Computed values

formula & symmetry & system & measured & functional & remark & result \\
\hline
MnFeBr$_4$ & - & 2D form, +4% in-plane uniaxial strain perpendicular to the shortest lattice vector & - & GGA-PBEsol & - & D(E$_F$) 0.868 states/eV per atom; spin polarization near the Fermi level -100 %; max. atomic spin moment m$_s$ 4.354 Bohr magnetons; energy difference ΔE with respect to the unstrained lattice 6.159 meV/atom; 2D uniaxial stress σ (positive in tension) 1.208 N/m \\
AgZn$_2$GaO$_4$ & P2/m, no. 10 & ε_[001] = -1.2%, uniaxial & - & GGA-PBEsol & - & maximum first-shell bond length around gallium 2.038 Å; average transverse strain 0.549 % \\
ordered Ga$_{0.5}$Al$_{0.5}$As & P3m1, no. 156 & +1.2% biaxial strain parallel to (0001) & - & LAK & - & hole effective mass (harmonic mean over directions) 0.221 m₀; energy difference ΔE with respect to the unstrained lattice 3.630 meV/atom; average of the two in-plane principal stresses (tension taken as positive) 1.945 GPa \\
wurtzite GaP & P63mc & +0.75% biaxial strain in the (0001) plane & unstrained GaP (F-43m): highest zone-centre phonon 364.2 cm⁻¹ (far-infrared ellipsometry) & GGA-PBEsol & without LO-TO splitting & maximum zone-center phonon frequency (no LO-TO splitting) 364 cm⁻¹ \\
ordered AcZn$_{0.5}$Hg$_{0.5}$ & Fm$\bar{3}$m, no. 225 & - & - & DFT-LDA & - & calculated band-gap energy 0.00 eV \\
Li$_4$CuAsF$_3$ & P6/mmm, no. 191 & ε_[0001] = +2.25%, uniaxial & - & GGA-PBEsol & - & unit-cell parameter c 5.028 Å \\
GaB$_2$N$_2$Sb & Cm, no. 8 & at 4 GPa & - & rVV10 & - & density of states within about 0.2 eV of the Fermi energy 0.320 states/eV per atom \\
SnIn$_2$Te$_4$ & I$\bar{4}$m2, no. 119 & - & - & r2SCAN meta-GGA & - & density of states within about 0.2 eV of the Fermi energy 0.384 states/eV per atom \\
ordered AlAs$_{0.5}$Sb$_{0.5}$ & P$\bar{4}$m2, no. 115 & - & - & vdW-DF-cx & - & hole effective mass (harmonic mean over directions) 0.191 m₀; G$_{Hill}$ 32.49 GPa; modulus of elasticity (Hill average) 82.38 GPa; elastic modulus C$_{11}$ 110.2 GPa; elastic modulus C$_{12}$ 23.71 GPa \\
ZrNiSi$_2$ & Pmn2$_1$, no. 31 & - & - & MACE-MPA-0 (machine-learned potential) & - & cell volume per atom 14.3 Å3/atom \\
tetragonal zirconium trialuminide & - & - & - & r2SCAN meta-GGA & - & density of states within about 0.2 eV of the Fermi energy 0.249 states/eV per atom \\
NaAsF$_6$ (sodium hexafluoroarsenate) & R$\bar{3}$, no. 148 & - & - & r2SCAN meta-GGA & doubtful & hole effective mass (harmonic mean over directions) 5.372 m₀ \\
PtPdTe$_2$Se$_2$ & P3m1, no. 156 & ε_[11$\bar{2}$0] = +1%, uniaxial & - & GGA-PBEsol & - & average transverse strain -0.367 % \\
TiSi$_2$O$_6$ & C222, no. 21 & [001], [100] shear strain component = +4.5% & - & HSE06 hybrid DFT & - & calculated band-gap energy 5.82 eV \\
Ge$_2$Sb$_2$Se$_2$Te$_3$ & Cm, no. 8 & +4.5% biaxial strain parallel to (001) & - & MACE-MPA-0 (machine-learned potential) & - & cell volume per atom 33.3 Å3/atom \\
HfSTe & - & 2D form, ε$_{biax}$ = -1% in plane & - & GGA-PBE & - & ⟨d$_{NN}$⟩ 2.658 Å; thickness excluding van der Waals radii 3.229 Å; shortest bond length from Te to its first coordination sphere 2.898 Å; maximum first-shell bond length around tellurium 2.898 Å \\